DFT results

monoclinic In6GaAlN6As2 in Cm; rev-vdW-DF2; power reflection coefficient at 589 nm: 27.84 %; refractive index at 589 nm: 3.131; extinction coefficient at 589 nm: 0.541; refractive index at 193 nm: 1.873; extinction coefficient at 193 nm: 1.773
SrAg2SiTe3Se in P1; SCAN (remark: doubtful: the gap is so narrow that the bands may be crossed or inverted); calculated electronic band gap: 0.06 eV
trigonal InCo8Zr3 in P3m1, hafnium atom occupying a zirconium lattice site (next to 12 Co and 4 Zr), 16.7% Hf-doped; DFT (PBEsol); lattice parameter a: 4.806 Å; c: 7.886 Å; mean dopant-site bond length (CN = 16): 2.853 Å; per-atom volume change ΔV/V_0: -0.173 %
cubic AlMo2W in Fm-3m, neutral molybdenum-on-aluminum antisite, 32-atom supercell; DFT-LDA; mean density of states in a window of roughly ±0.4 eV centred on E_F: 0.864 states/eV per atom
Hf5In2, (100) film, about 13 Å thick ({211} on the underlying cubic axes), with Nb for the outermost Hf; HSEsol+SOC; vacuum work function: 3.91 eV
Au4Cu2Zn3 in C2/m, (010) surface, 3.8 Å film; HISS (remark: doubtful: it includes the strain energy of another functional's geometry); surface formation energy: 1.20 J/m2
tetragonal Au8AgCuBa4Sb6 in I-42m; r2SCAN meta-GGA; D_calc: 9.819 g cm⁻³; average nearest-neighbour interatomic distance: 2.916 Å; lattice parameter a: 6.803 Å; c: 22.12 Å; avg. distance from Ag to its 4 NNs: 2.837 Å; avg. distance from Cu to its 4 NNs: 2.648 Å
orthorhombic Al8CuWTi2 in Amm2, iron atom occupying an aluminum lattice site (next to 8 Al, 1 Cu, 2 Ti and 1 W), 1 in every 24 substituted; SOGGA11; mean density of states in a window of roughly ±0.4 eV centred on E_F: 0.448 states/eV per atom; spin polarization near E_F: -6.96 %; total spin moment m_s of the cell: 1.435 μ_B; highest spin magnetic moment among all atomic sites: 1.464 μ_B
triclinic Nb5Ta8 in P-1; MACE-MPA-0 (machine-learned potential); minimum optical phonon frequency ω_min at the Γ point (imaginary modes negative): 64.84 cm^-1
trigonal Co3Fe2Ge in P-3m1, neutral germanium monovacancy, 36-atom supercell; DFT-LDA (remark: doubtful); mean density of states in a window of roughly ±0.4 eV centred on E_F: 0.978 states/eV per atom; spin polarization near E_F: -54.99 %; total spin moment m_s of the cell: 57.56 μ_B
tetragonal Pt2Ta5Ti in P-4m2, neutral titanium monovacancy, pure-element reservoirs, 32-atom supercell; HSE06 hybrid DFT (remark: doubtful: it includes the strain energy of another functional's geometry); formation energy E_f: 3.29 eV
orthorhombic CoGeTe in Pbca; HSE06 hybrid DFT; lattice parameter a: 6.166 Å; lattice parameter b: 6.186 Å; c: 10.98 Å; D_calc: 8.218 g cm⁻³; average nearest-neighbour interatomic distance: 2.413 Å; minimum interatomic distance: 2.343 Å [lab value: a = 6.193, b = 6.233, c = 11.129 Å (cell quoted from ICSD 419780, on the paper's own axes)]
Cd7HgSe7Te in P3m1, Au substituting for Cd (site 1 of 7), 1 in 21; SOGGA11 (remark: doubtful: it includes the strain energy of another functional's geometry); substitution energy: 2.43 eV
MgNb2O6 in P21/c, neutral O vacancy (site 3 of 3), 36-atom cell, from the pure elements; SevenNet-0 (machine-learned potential); formation energy E_f: 4.56 eV
orthorhombic Bi4Y4LaSb in Immm; MACE-MPA-0 (machine-learned potential); formation energy per atom: -0.98 eV atom⁻¹
CuInS2 in Pna21, (010) surface, 3.9 Å film; HISS; calculated lowest direct band-gap energy E_dir: 2.720 eV [lab value: bulk CuInS2 (chalcopyrite, I-42d): band gap 1.5 eV]